Calculated properties

compound & space group & system & theory & result & experiment \\
\hline
monoclinic AgGaSeSO₈ & C2/m & C2/m-ordered, unlike-pair fraction 100% & MACE-MPA-0+D3(BJ) (machine-learned potential) & transverse speed of sound in a polycrystal 2.094 km/s; elastic Debye temperature 293.1 K & - \\
monoclinic TiZr₅N₅ & C2/m & - & r2SCAN & volume 12.7 Å³/atom & - \\
trigonal MgCuS₂ & P3m1 & - & LDA & elastic constant C13 61.75 GPa; elastic constant C33 105.9 GPa; elastic constant C44 2.23 GPa; Poisson's ratio (Hill average) 0.451 & - \\
Zn2GeO4 & I-42d & at 2.5 GPa & rigid-ion Morse (force field) & volume 11.8 Å³/atom & Zn2GeO4 (R-3) at ambient pressure: volume 13.41 Å³/atom (diffraction) \\